First-principles data

| Compound | Space group | Case | Method | Remark | Result | experiment |
|---|---|---|---|---|---|---|
| Cu | - | (110) slab, film thickness 6.3 Å | DFT-PBEsol | - | workfunction 4.45 eV | work function = 4.7 eV (fcc, (110) face) |
| WO2 | - | (110) film, about 10 Å thick, with Se for the outermost O | DFT-r2SCAN | - | workfunction 4.66 eV | - |
| orthorhombic ScVGe4 | F222, no. 22 | (110) slab, film thickness 6.6 Å | DFT (LDA) | - | density of states within about 0.2 eV of the Fermi energy 0.628 states/eV per atom | - |
| rhombohedral CoMnN2 | R3m, no. 160 | (11-20) slab, film thickness 7.4 Å | DFT-PBEsol | doubtful | avg. NN distance r_NN 1.758 Å; slab thickness between the outermost nuclei 6.197 Å; separation of the closest pair of atoms 1.678 Å | - |
| rhombohedral Nb2CN | R-3m, no. 166 | (10-10) slab, film thickness 3.6 Å | DFT-PBEsol | - | density of states within about 0.2 eV of the Fermi energy 0.485 states/eV per atom | - |
| monoclinic Ga4Te2SeS | Cm, no. 8 | sheet, 3-layer stack | PBE+D3(BJ) | - | energy of cleavage 0.31 J/m^2 | - |
| epsilon-Cu3Sb | - | - | DFT-PBE | - | unit cell dimension a 4.270 Å; b lattice parameter 5.475 Å; unit-cell parameter c 5.190 Å; calculated density 8.551 g/cm3; avg. NN distance r_NN 2.631 Å; separation of the closest pair of atoms 2.588 Å | a = 5.46 Å (TiCu3 type, high-temperature, on the paper's own axes) |
| trigonal YScGaN3 | P3m1, no. 156 | Ge at the N position (next to 3 Ga and 3 Sc), site fraction 1/12 | DFT-HSE06 | - | calculated HOMO-LUMO energy gap ΔE_HL 0.000 eV | - |
| rhombohedral Ga2LaYO6 | R32, no. 155 | - | DFT-r2SCAN | - | formation enthalpy -2.94 eV/atom | - |
| trigonal NbSi3C4 | P3m1, no. 156 | Ga at the Si position (site 2 of 3), site fraction 1/12 | DFT-PBEsol | - | substitution energy E_sub 1.38 eV | - |
| trigonal Cd3Se2Te | P3m1, no. 156 | (11-20) slab, film thickness 4.4 Å | DFT-PBEsol | - | EA 3.70 eV | - |
| CdZnSSe | R3m | - | PBE+D3(BJ) | - | calculated maximum gap around the Fermi energy 0.615 eV; calculated HOMO-LUMO energy gap ΔE_HL 0.615 eV | Cd0.5Zn0.5S0.5Se0.5 (wurtzite, P63mc): band gap = 2.43 eV (film, 300 K, optical transmission) |
| rock-salt VC | - | - | DFT-PBEsol | - | calculated density 5.939 g/cm3; avg. NN distance r_NN 2.065 Å; average distance d_avg from V to the 6 nearest atoms 2.065 Å | density = 5.77 g/cm³ (specific gravity) |
| SnSi3 | P21/m | - | DFT-PBEsol | - | average distance d_avg from Sn to the 4 nearest atoms 2.632 Å | - |
| tetragonal AlPO4 | I-4, no. 82 | (100) slab, film thickness 7.6 Å | HSE06@PBE | - | calculated bandgap 5.63 eV | bulk AlPO4 (phase not stated): optical gap = 8.1 eV |
| Sc2Se2Te | I-4m2 | (100) surface, 4.1 Å film | DFT-PBE | doubtful: it includes the strain energy of another functional's geometry | specific surface energy 0.33 J/m^2 | - |